Q: What does DFT-PBEsol give for BaNCSCl [P21/m] (+3% uniaxial strain along [010], other dimensions held)?
A: The calculated minimum direct band gap is 4.189 eV.

Q: What does LAK give for orthorhombic MgCu3 [Cmmm]?
A: The density of states N(E) averaged over approximately EF ± 0.2 eV is 0.289 states/eV per atom and the average Fermi velocity is 9.766 10⁵ m/s.

Task: estimate the DFT-PBEsol result for ilmenite CdSnO3 [R-3] (on the lattice of CaSnO3).
Answer: mean nearest-neighbor separation 2.105 Å and average Cd-site bond length (6 nearest neighbors) 2.366 Å

Q: What does DFT-PBEsol give for Rb4HfSe4 [P-43m]?
A: The bulk modulus K is 16 GPa.

Q: What does DFT-PBEsol give for tetragonal Sr2GaNbO6 [P4/mmm]?
A: The heat of formation is -2.79 eV per atom.

Q: What does DFT-PBEsol give for monoclinic NbMoPt4Si6 [Pm] (-0.5% uniaxial strain along [010])?
A: The cell volume per atom is 14.8 A^3/atom.

Task: estimate the PBE+D3(BJ)+U result for RbMg2AsS [I-4m2] (on the lattice of RbCd2AsS).
Answer: wavenumber of the lowest-lying optical phonon at the Brillouin zone centre (negative if imaginary) 40.69 cm-1

Q: What does CHGNet 0.3.0 (machine-learned potential) give for WP2 [Cmc21] (-0.5% biaxial strain in the (100) plane)?
A: The energy relative to the unstrained structure is 0.347 meV per atom and the average in-plane stress (tensile positive) is -0.740 GPa.

Task: estimate the MACE-MPA-0 (machine-learned potential) result for trigonal NaLiFe4O6 [P-3m1].
Answer: wavenumber of the lowest-lying optical phonon at the Brillouin zone centre (negative if imaginary) 54.41 cm-1

Task: estimate the DFT (LDA) result for CdI2-type MgCl2 (+0.5% biaxial strain in the (0001) plane).
Answer: cell volume per atom 20.9 A^3/atom
Experiment gives unstrained MgCl2 (P-3m1) a volume of 22.68 Å³/atom (diffraction).

Q: What does HSE06@PBE give for rhombohedral InGaO3 [R3c] (+3% biaxial strain in the (11-20) plane, other dimensions held)?
A: The calculated band gap is 2.46 eV.
Measurements on unstrained InGaO3 (β-Ga2O3 type, C2/m) find a band gap of 3.3 eV (approximate).

Q: What does r²SCAN+D3(BJ) give for monoclinic AuGaSSe [Cm]?
A: The cell volume per atom is 22.3 A^3/atom.

Task: estimate the LAK result for NiPd [R-3m] (on the lattice of NiFe).
Answer: density of states N(E) averaged over approximately EF ± 0.2 eV 0.888 states/eV per atom, average Fermi velocity 4.138 10⁵ m/s, spin polarization near EF -63.98 % and largest on-site spin moment 0.842 Bohr magnetons

Task: estimate the DFT-PBE result for Cd2ZnTe3 [I-4m2] (-2% biaxial strain in the (001) plane).
Answer: εzz (z normal to the (001) plane) 2.382 %

Task: estimate the DFT-r2SCAN result for ilmenite-type MnSnO3.
Answer: largest on-site spin moment 4.530 Bohr magnetons

Task: estimate the DFT (LDA) result for hexagonal BN.
Answer: Hill shear modulus 101.9 GPa, Young's modulus (Voigt–Reuss–Hill average) 251.4 GPa, second-order elastic constant C11 944.1 GPa, second-order elastic constant C12 230.5 GPa and second-order elastic constant C13 -2.09 GPa
Experiment gives it a Young's modulus of 85.91 GPa (hexagonal, ceramic, 296 K, hot-pressed, anisotropic, parallel direction), a C11 of 788 GPa (hexagonal layered, Brillouin scattering) and a C12 of 150 GPa (hexagonal). Experiment gives BN (zincblende, F-43m) a shear modulus of 399 GPa (single crystal, Brillouin scattering).